tetragonal LiLuF4 (started as I41/a) was studied in AM05, where its theoretical minimum direct band gap equals 7.623 eV. In the lab, it shows a band gap of 10.4 eV (scheelite, single crystal).
rhombohedral AsCl3 (R-3) (at 4 GPa) was studied in DSH, where its theoretical minimum direct band gap equals 5.529 eV.
CaIrO3-type MgGeO3 was studied in MN15, where its theoretical minimum direct band gap equals 7.133 eV. As measured, MgGeO3 (Pbca) has an optical gap of 5.68 eV (polycrystal, 295 K, diffuse reflectance).
monoclinic Ag6Si2O7 (P2/c) was studied in mTASK, where its theoretical minimum direct band gap equals 1.205 eV.